Simulation summary

## FeKO<sub>8</sub>Sn<sub>3</sub> [Cm]
PBE+U results
volume: 13.8 Å³/atom

## thorium monosilicide [P6<sub>3</sub>/mmc], NiAs-type input structure
r2SCAN+SOC results
volume: 28.4 Å³/atom
measured: ThSi (Pnma): volume 24.08 Å³/atom (diffraction)

## As<sub>4</sub>Au<sub>4</sub>Co<sub>4</sub>LaY [Pm], +1% axial strain in the [100] direction
MACE-MPA-0 (machine-learned potential) results
volume: 17.4 Å³/atom

## TiW [Cmmm], -2% biaxial strain parallel to (001)
PET-OMat-S (machine-learned potential) results
volume: 16.0 Å³/atom